Computed values

## WAlO4 (#12), Au on the W site, 1 in 6
DD-PBE0 results
remark: doubtful
calculated largest eigenvalue gap in the neighborhood of the Fermi level: 1.937 eV

## NaMgAsO4 (#82), Si on the As site, 1 in 5
HSE06 hybrid DFT results
calculated largest eigenvalue gap in the neighborhood of the Fermi level: 4.235 eV
calculated highest occupied to lowest unoccupied eigenvalue gap: 0.835 eV
total magnetic moment per cell: 1 μB
maximum local spin moment: 0.224 μB

## Cd3HgZn3Te7 (#8), Mn on the Zn site (site 2 of 3), 1 in 9
HSE06 hybrid DFT results
calculated largest eigenvalue gap in the neighborhood of the Fermi level: 1.413 eV
calculated highest occupied to lowest unoccupied eigenvalue gap: 1.413 eV
total magnetic moment per cell: 5 μB
maximum local spin moment: 4.596 μB

## rhombohedral LaAlO3 (R-3c), Nb substituting for La, 1 in 8
HSE06 hybrid DFT results
calculated largest eigenvalue gap in the neighborhood of the Fermi level: 2.845 eV
calculated highest occupied to lowest unoccupied eigenvalue gap: 2.156 eV
total magnetic moment per cell: 2 μB
maximum local spin moment: 1.258 μB
experiment: undoped LaAlO3 (R-3c): band gap 5.6 eV (single crystal, optical measurement)

## CdZnTe2 (#156), Hg on the Zn site, 1 in 9
GW (G0W0@r²SCAN) results
calculated largest eigenvalue gap in the neighborhood of the Fermi level: 1.547 eV
calculated highest occupied to lowest unoccupied eigenvalue gap: 1.547 eV

## NaAg3S2 (#227), neutral S vacancy, 24-atom cell
DSH results
calculated largest eigenvalue gap in the neighborhood of the Fermi level: 1.457 eV
calculated highest occupied to lowest unoccupied eigenvalue gap: 1.457 eV

## Cd2InSbO6 (#146), Zn on the Cd site (3-fold site), 1 in 6
mBEEF results
calculated largest eigenvalue gap in the neighborhood of the Fermi level: 1.419 eV
calculated highest occupied to lowest unoccupied eigenvalue gap: 1.419 eV

## MgI2 (magnesium iodide) (#156), S on the I site (site 3 of 6), 1 in 24
r²SCAN+D4 results
calculated largest eigenvalue gap in the neighborhood of the Fermi level: 3.243 eV
calculated highest occupied to lowest unoccupied eigenvalue gap: 0.550 eV

## K2Hg2SO3Cl4 (#11)
DD-r²SCANH results
calculated largest eigenvalue gap in the neighborhood of the Fermi level: 5.014 eV
calculated highest occupied to lowest unoccupied eigenvalue gap: 5.014 eV

## V5O12 (P1)
HSE06 hybrid DFT results
remark: doubtful
calculated largest eigenvalue gap in the neighborhood of the Fermi level: 2.495 eV

## SrAl4O7 (strontium dialuminate) (#15)
PBEsol+U results
calculated largest eigenvalue gap in the neighborhood of the Fermi level: 3.770 eV
calculated highest occupied to lowest unoccupied eigenvalue gap: 3.770 eV
experiment: SrAl4O7 (C2/c): optical gap 5.11 eV (powder, doped with 15% Dy3+, combustion synthesis, UV absorption)

## Ba2Ag2SeTeF2 (#99), neutral Se vacancy, 32-atom cell
r²SCANh results
calculated largest eigenvalue gap in the neighborhood of the Fermi level: 1.989 eV
calculated highest occupied to lowest unoccupied eigenvalue gap: 1.989 eV

## Ga2Te5 (I4/m), Ta substituting for Te (3-fold site), 1 in 20
DD-r²SCANH results
remark: doubtful
calculated largest eigenvalue gap in the neighborhood of the Fermi level: 0.476 eV
calculated highest occupied to lowest unoccupied eigenvalue gap: 0.476 eV
experiment: Ga2Te5 (I4/m): smallest direct gap 1.36 eV (film, optical absorption corrected for scattering)

## In3AlAs4 (#8), Fe on the Al site (site 2 of 2), 1 in 6
r2SCAN meta-GGA results
calculated largest eigenvalue gap in the neighborhood of the Fermi level: 0.380 eV
calculated highest occupied to lowest unoccupied eigenvalue gap: 0.380 eV

## Sc2GaAlN4 (Pm), neutral Al-on-Sc antisite (site 1 of 2), 32-atom cell
r2SCAN meta-GGA results
calculated largest eigenvalue gap in the neighborhood of the Fermi level: 3.134 eV
calculated highest occupied to lowest unoccupied eigenvalue gap: 3.134 eV

## NaRuF6 (#148), Fe on the Ru site, 1 in 4
DFT (PBEsol) results
calculated largest eigenvalue gap in the neighborhood of the Fermi level: 0.663 eV
calculated highest occupied to lowest unoccupied eigenvalue gap: 0.482 eV

## Cs3KS2 (#115), neutral Cs vacancy (site 1 of 3), 24-atom cell
DD-r²SCANH results
remark: doubtful: the k-mesh, or the interpolation on it, may be too coarse
calculated largest eigenvalue gap in the neighborhood of the Fermi level: 2.955 eV
calculated highest occupied to lowest unoccupied eigenvalue gap: 0.617 eV

## CdZn2STe2 (#44), Cl on the S site, 1 in 5
WC results
calculated largest eigenvalue gap in the neighborhood of the Fermi level: 0.809 eV
calculated highest occupied to lowest unoccupied eigenvalue gap: 0.000 eV

## zircon-type yttrium orthovanadate, Ni on the vanadium site, 1 in 8
DSH results
remark: doubtful: the run may have ended in a false, metastable or unconverged electronic or spin state
calculated largest eigenvalue gap in the neighborhood of the Fermi level: 3.092 eV
calculated highest occupied to lowest unoccupied eigenvalue gap: 3.030 eV
total magnetic moment per cell: 1 μB
maximum local spin moment: 2.201 μB
experiment: undoped YVO4 (I41/amd): band gap 3.8 eV

## Rb3Ag3SbSe8 (P1), middle pair
r2SCAN meta-GGA results
calculated largest eigenvalue gap in the neighborhood of the Fermi level: 0.801 eV
calculated highest occupied to lowest unoccupied eigenvalue gap: 0.801 eV

## Be2Si2PAs3 (#5), Ge on the As site (site 1 of 2), 6.67% Ge
HSE06 hybrid DFT results
calculated largest eigenvalue gap in the neighborhood of the Fermi level: 1.154 eV
calculated highest occupied to lowest unoccupied eigenvalue gap: 0.000 eV

## M'-type yttrium tantalate
HSE06 hybrid DFT results
calculated largest eigenvalue gap in the neighborhood of the Fermi level: 5.765 eV
calculated highest occupied to lowest unoccupied eigenvalue gap: 5.765 eV
experiment: optical gap 5.1 eV (at an unstated temperature, from absorption and luminescence, on a powder)

## Sb4Se3Te3, 2D sheet
PBE0@PBE results
calculated largest eigenvalue gap in the neighborhood of the Fermi level: 1.512 eV
calculated highest occupied to lowest unoccupied eigenvalue gap: 1.512 eV

## Na2TiGeO5 (P4/nmm)
HSE06 hybrid DFT results
calculated largest eigenvalue gap in the neighborhood of the Fermi level: 5.328 eV
calculated highest occupied to lowest unoccupied eigenvalue gap: 5.328 eV